Li2CoCl4 (Cmmm): theory against experiment

Net moment. Experiment gives 0.34 μB (saturation moment per atom, powder, in a saturating field, 2.5 K, SQUID magnetisation at 70 kOe). Calculations give 0.429 μB/atom with GGA-PBEsol, 0.429 μB/atom with PBE0, 0.429 μB/atom with HSE, 0 μB/atom with r2SCAN+U, 0 μB/atom with r²SCAN, 0 μB/atom with r2SCAN+U+rVV10, 0.428 μB/atom with PBEsol+U, 0 μB/atom with r2SCAN+rVV10, 0.429 μB/atom with LDA+U, 0.429 μB/atom with LDA, 0.429 μB/atom with GGA-PBE, 0.429 μB/atom with LDA (VWN)+U and 0.429 μB/atom with r2SCANh.

Néel temperature. In the lab it is 6.8 K (by magnetic susceptibility, on a powder). Calculations give 10 K with r2SCAN+U fit to orders, Monte Carlo.